formula; symmetry; system; functional; remark; result; measured
Sc2S2Se; R-3m, rhombohedral; -; HSE06+D3; -; lowest optical phonon at the zone centre (negative if imaginary) 83.38 cm⁻¹; -
lead tin telluride Pb4SnTe5; C2/m, monoclinic; -; r2SCAN; -; "mean lattice thermal conductivity at 300 K 0.831 W/(m K); mean lattice thermal conductivity at 300 K with a single isotope of each element 0.832 W/(m K)"; Pb0.8Sn0.2Te (alloy, Fm-3m): thermal conductivity = 0.92 W/(m K) (295 K, less the electrons' part)
La2PtPdP2; P-6m2; -2% biaxial strain in the (0001) plane; r2SCAN; -; lowest optical phonon at the zone centre (negative if imaginary) 36.34 cm⁻¹; -
ZrIrCoAl intermetallic; F-43m, cubic; -; PBEsol; -; volume 14.7 Å³ per atom; -
Hg3STe2; Imm2, orthorhombic; -; BEEF-vdW; -; lowest optical phonon at the zone centre (negative if imaginary) 12.99 cm⁻¹; -
lithium indium telluride LiInTe2; P-3m1, trigonal; under uniaxial strain of +1.5% in the [11-20] direction, other dimensions fixed; PBEsol; without LO-TO splitting; highest zone-center phonon frequency 246 cm⁻¹; -
Mg3Y2Sc; P4/mmm; -; rMS-RPBEl; -; density of states within about 0.2 eV of the Fermi level 1.155 states/eV per atom; -
gold copper oxide AuCu3O2; P2, monoclinic; -; r2SCAN+rVV10; -; formation energy -0.36 eV per atom; -
NbPd2; Immm; -; PET-MAD-S 1.6 (machine-learned potential); -; volume 15.6 Å³ per atom; -
TaGeAs; P3212; -; PBEsol; -; "density 11.29 g/cm³; mean distance to the nearest neighbour 2.679 Å; lattice constant a 4.957 Å; lattice constant c 6.812 Å; mean distance from Ge to its 10 nearest neighbours 2.789 Å; mean distance from As to its 10 nearest neighbours 2.791 Å"; -
scandium indium aluminum nitride ScIn2AlN4; P2/m, monoclinic; -; PBEsol; -; bulk modulus 203 GPa; -
Cs6OTe2; P-3m1, trigonal; -; PBEsol; without LO-TO splitting; highest zone-center phonon frequency 219 cm⁻¹; -
NiCu5 intermetallic; P-6m2, hexagonal; -; r2SCAN; -; volume 11.2 Å³ per atom; -
MgGeSe2; P-3m1, trigonal; -; PBEsol; -; elastic Debye temperature 325.3 K; -
Zn3Ge3P3Sb2As; Cm, monoclinic; -; HSE06; -; volume 23.5 Å³ per atom; -
NbW2C2N; Amm2; -; PBEsol; -; resistivity at 300 K 17.8 μΩ cm; -
nickel zirconium fluoride NiZrF6; Fm-3m, cubic; biaxially strained by -1.5% in the (001) plane; HSE06; without LO-TO splitting; highest zone-center phonon frequency 698 cm⁻¹; -
NaCl-type ZnSe; -; biaxially strained by +1% in the (001) plane; LDA; -; volume 17.9 Å³ per atom; unstrained ZnSe (F-43m): volume = 22.76 Å³/atom (diffraction)
Pt5Se6Te4; P3m1, trigonal; +1.5% uniaxial strain parallel to [11-20]; r2SCAN+D3(BJ); -; mean transverse strain -0.602 %; -
LaAuZnGa2 intermetallic; I-4m2, tetragonal; using the LaCuZnGa2 cell parameters; r2SCAN; -; "mean distance to the nearest neighbour 2.637 Å; mean distance from the Au site to its 4 nearest neighbours 2.542 Å"; -
Sn2SiS2Se4; P3m1, trigonal; using the Sn2GeS2Se4 cell parameters; r2SCAN+D3(BJ); -; "mean distance to the nearest neighbour 2.591 Å; mean distance from the Si site to its 6 nearest neighbours 2.493 Å"; -
MgCdZnTeO6; R3, rhombohedral; -; HSE06+BSE; -; refractive index at 589 nm with excitons 2.014; -
CaLuZn4 intermetallic; F-43m, cubic; -; PBEsol; -; "density of states within about 0.2 eV of the Fermi level 0.416 states/eV per atom; shear modulus (Hill average) 45.27 GPa; Young's modulus (Hill average) 111.4 GPa; elastic constant C11 121.4 GPa; elastic constant C12 42.77 GPa; elastic constant C44 49.73 GPa"; -
Y2PtCu intermetallic; Amm2, orthorhombic; -; PBEsol; -; bulk modulus 94 GPa; -
vanadium chromium nitride V4Cr2N3; C2, monoclinic; using the Nb2V4N3 cell parameters; PBEsol; -; lowest optical phonon at the zone centre (negative if imaginary) 141.2 cm⁻¹; -
indium gallium antimonide In2Ga3Sb5; Imm2, orthorhombic; -; PBEsol; -; "shear modulus (Hill average) 25.82 GPa; Young's modulus (Hill average) 65.54 GPa; Poisson's ratio (Hill average) 0.269; Vickers hardness (empirical estimate) 3.898 GPa; longitudinal speed of sound in a polycrystal 3.808 km/s; transverse speed of sound in a polycrystal 2.140 km/s"; -
Cu3Al2; I4/mmm; on the lattice of Pd3Al2; PBEsol; -; "density of states within about 0.2 eV of the Fermi level 0.223 states/eV per atom; Drude plasma energy (mean over directions) 7.122 eV; Drude plasma energy (in the basal plane) 7.120 eV; Drude plasma energy (along c) 7.128 eV; resistivity times mean free path, ρλ (mean over directions) 11.38 10⁻¹⁶ Ω m²; resistivity times mean free path, ρλ (in the basal plane) 11.17 10⁻¹⁶ Ω m²"; -
barium strontium sulfide BaSr2S3; Immm, orthorhombic; -; r2SCAN; without LO-TO splitting; highest zone-center phonon frequency 223 cm⁻¹; -
Ba2CN2BrI; Cm; at 3 GPa; SOGGA; without LO-TO splitting; highest zone-center phonon frequency 2040 cm⁻¹; -
MnPb; P213; -; r2SCAN; -; lowest optical phonon at the zone centre (negative if imaginary) 20.03 cm⁻¹; -
PbSnSeTe; R-3m; -; rev-vdW-DF2; without LO-TO splitting; highest zone-center phonon frequency 140 cm⁻¹; -
sodium iridium sulfide NaIrS2; P6_3/mmc, hexagonal; -; vdW-DF-cx; -; volume 18.1 Å³ per atom; -